We ran DFT-HSE06 on K2PbSe2O8 (#166) and found that its theoretical smallest direct gap is 5.726 eV.

When RbVBr6 (#12) is calculated with DFT-PBEsol, the theoretical smallest direct gap is 0.286 eV.

We ran r²SCAN+D3(BJ)-ATM on In2Al2PAs3 (R3m) (+3.38% shear strain between [1-100] and [11-20]) and found that its theoretical smallest direct gap is 1.132 eV.

We ran DFT (LDA) on Be2CuGaTe4 (#121) and found that its theoretical smallest direct gap is 1.384 eV.

When KAu (#225) is calculated with DFT (LDA), the theoretical smallest direct gap is 1.948 eV.

When AlBN2 (R3m) (at 3 GPa) is calculated with DFT-HSE06, the theoretical smallest direct gap is 5.431 eV.

We ran DFT-HSE06 on Rb5HBr3F (#8) and found that its theoretical smallest direct gap is 4.467 eV, its orientationally averaged effective hole mass (harmonic average) is 7.156 m_e, its Hill-averaged shear modulus G_H is 6.14 GPa, its modulus of elasticity (Hill average) is 15.68 GPa, its Voigt-Reuss-Hill Poisson ratio ν_VRH is 0.276 and its longitudinal sound speed in the polycrystalline material is 2.495 km s⁻¹.

We ran DFT-HSE06 on MgZn2SeTe2 (#44) (sheared by +6.75% between the [100] and [010] axes) and found that its theoretical smallest direct gap is 2.460 eV.

When FrK2F3 (P-3m1) (+2.4% uniaxial strain along [0001]) is calculated with DD-RSH-CAM (remark: doubtful: the differences between the cells may be largely numerical noise or rounding), the theoretical smallest direct gap is 11.00 eV.

When MgScAlO4 (#160) is calculated with DFT-r2SCAN, the theoretical smallest direct gap is 5.134 eV.

We ran HSE06@PBE on rock-salt CsF ((001) in-plane biaxial strain of +2.25%, no out-of-plane cell relaxation) and found that its theoretical smallest direct gap is 7.572 eV.

When rhombohedral alite (Ca3SiO5) (+1% uniaxial strain parallel to [0001]) is calculated with M06-2X, the theoretical smallest direct gap is 7.092 eV.

We ran HSE06+D3 on AuC2N3 (#63) (-1.2% (001) biaxial strain) and found that its theoretical smallest direct gap is 3.669 eV, its E(ε) − E(0) is 0.676 meV/atom and its avg. in-plane stress (+ = tension) is -0.259 GPa.

When Na3TeO3F3 (R3) (at 3 GPa) is calculated with WC, the theoretical smallest direct gap is 2.966 eV.

We ran DFT-HSE06 on FeSi-type RuSi (P213) (+3% uniaxial strain along [001]) and found that its theoretical smallest direct gap is 0.801 eV, its E(ε) − E(0) is 7.723 meV/atom and its applied uniaxial stress (σ > 0 for tension) is 6.261 GPa. Measurements on unstrained RuSi (P213) find a band gap of 0.26 eV (electrical transport).

When SrMg2O3 (Immm) is calculated with DFT-HSE06, the theoretical smallest direct gap is 4.983 eV.

When In2GaAl2As5 (I-4m2) (on the lattice of In2GaAl2P5) is calculated with DD-r²SCANH+SOC, the theoretical smallest direct gap is 1.898 eV.

We ran HISS+SOC on ordered Ga1.5Al1.5BSb4 (#160) (remark: doubtful: the gap is so narrow that the bands may be crossed or inverted) and found that its theoretical smallest direct gap is 0.062 eV.

We ran TASK on Mg2ZnO3 (#139) and found that its theoretical smallest direct gap is 5.283 eV.

We ran LAK on Ba2YAlO5 (#74) (with the lattice vectors of Ba2InAlO5) and found that its theoretical smallest direct gap is 3.577 eV.

When Au2SnBr6 (#148) (pressure: 4 GPa) is calculated with vdW-DF3-opt1 (remark: doubtful: the gap is so narrow that the bands may be crossed or inverted), the theoretical smallest direct gap is 0.074 eV.

When Rb2Pt3Se4 (#69) is calculated with RS-DDH, the theoretical smallest direct gap is 2.343 eV.

We ran DD-r²SCANH+SOC on CsBaF3 (#161) and found that its theoretical smallest direct gap is 10.60 eV.

When ordered Cd0.6Zn0.4Se0.6S0.2Te0.2 (#8) (+2% uniaxial strain parallel to [010]) is calculated with GLLB-SC, the theoretical smallest direct gap is 1.201 eV.